Computed values

MAX-phase V₂GaN by HSE06 (remark: doubtful: it includes the strain energy of another functional's geometry) -> ΔE_f -0.82 eV/atom
tetragonal K₂LiScI₂Br₄ (space group I4/m) by DD-r²SCANH -> computed energy gap 5.44 eV
tetragonal ZrCuAl₂ (space group P4/mmm) by PBEsol -> computed energy gap 0.00 eV
tetragonal NaAgZnSnS₄ (space group I4̄) by r²SCAN -> unit-cell edge length a 5.462 angstrom, cell parameter along the c axis 12.72 angstrom, D_calc 3.878 g/cm^3, avg. NN distance r_NN 2.431 angstrom
Fe3GaSi2 (space group P6/mmm), +0.8% biaxial strain in the (0001) plane by TM -> magnetization M 0.00 μB/atom
Hf2CuNi3Al2 (space group P-4m2) by r²SCAN-L -> near-Fermi-level density of states (DOS, window half-width ≈ 0.2 eV) 0.611 states/eV per atom
tetragonal FePdCu₂ (space group P4mm), uniaxial strain ∥ [100]: +1% by r²SCAN -> volume per atom 12.7 Å³ per atom
cubic Cs₂CoCl₆ (space group Fm3̄m) by PBEsol -> volume per atom 28.2 Å³ per atom
orthorhombic ordered Hf₀.₇₅Ti₀.₂₅N (space group Cmmm) by r²SCAN+rVV10 -> volume per atom 11.0 Å³ per atom
rhombohedral CsLi₂LaI₆ (space group R3) by PET-OMAD-S (machine-learned potential) -> ΔE_f -1.46 eV/atom
tetragonal Sr₂IrAuC (space group P4/mmm) by r²SCAN+SOC -> near-Fermi-level density of states (DOS, window half-width ≈ 0.2 eV) 0.320 states/eV per atom
tetragonal Cs₂ZnF₄ (space group I4/mmm), cell parameters taken from Fr₂ZnF₄ by PBEsol -> static dielectric constant κ 10.3
GdLaON (space group P2/m) by r²SCAN -> ΔE_f -2.40 eV/atom
orthorhombic GdCoSi₃ (space group Fmm2) by PBEsol+U -> near-Fermi-level density of states (DOS, window half-width ≈ 0.4 eV) 0.312 states/eV per atom, degree of spin polarisation around E_F 3.85 %, largest local magnetic moment (spin contribution) 6.889 Bohr magnetons
rhombohedral V₄W (space group R3̄m) by WC -> near-Fermi-level density of states (DOS, window half-width ≈ 0.2 eV) 1.441 states/eV per atom
monoclinic ordered MgSnP₁.₅As₀.₅ (space group C2) by SOGGA (remark: doubtful) -> static dielectric constant κ 12.5
orthorhombic Ti₂Al (space group Immm) by r²SCAN -> EPC constant λ 0.192, electronic mean free path at T = 300 K 8.892 nm
Sn7C (space group Amm2) by r²SCAN -> near-Fermi-level density of states (DOS, window half-width ≈ 0.2 eV) 0.267 states/eV per atom
trigonal ordered In₀.₅Ga₀.₅N (space group P3m1), uniaxial strain ∥ [0001]: -2% by r²SCAN (remark: without LO-TO splitting) -> top zone-centre optical mode 673 cm-1
monoclinic BaSiSe₃ (space group C2/m) by r²SCAN -> volume per atom 29.2 Å³ per atom
tetragonal BeCd₃S₄ (space group I4̄2m) by r²SCAN (remark: without LO-TO splitting) -> top zone-centre optical mode 486 cm-1
cubic PtBiS (space group P2₁3) by r²SCAN -> ΔE_f -0.36 eV/atom
orthorhombic V₂MoO₈ (space group Cmm2), uniaxial strain ∥ [100]: +1% by r²SCAN -> longest Mo bond length in the first coordination shell 1.899 angstrom, mean transverse normal strain -0.444 %
hexagonal YZrCu₂Sn₂ (space group P6̄m2) by r²SCAN+SOC -> computed energy gap 0.00 eV
Cd4Se3Te (space group Cmmm) by SevenNet-l3i5 (machine-learned potential) -> volume per atom 25.0 Å³ per atom
tetragonal Ir₂PdSi₂ (space group P4/mbm) by HSE06 -> computed energy gap 0.00 eV
LaZnGa (space group Imm2) by PET-MAD-S 1.6 (machine-learned potential) -> volume per atom 22.7 Å³ per atom
La2Co2AlSi (space group P4mm) by HSE06 -> volume per atom 20.8 Å³ per atom
rhombohedral TaNb₂Au₆ (space group R3̄m), pressurized to 6 GPa by HSE06 (remark: without LO-TO splitting) -> top zone-centre optical mode 197 cm-1
hexagonal NdHI₂ (space group P6₃/mmc), [112̄0], [0001] shear strain component = +0.75% by rVV10 -> magnetization M 0.75 μB/atom
orthorhombic AgCNS (space group Pnnm), -1% biaxial strain in the (001) plane by MACE-MPA-0+D3(BJ) (machine-learned potential) -> volume per atom 20.1 Å³ per atom [measured: unstrained AgCNS (Pnnm): volume = 20.16 Å³/atom (diffraction)]
monoclinic CoSbS₄ (space group C2/m) by HSEsol -> computed energy gap 0.68 eV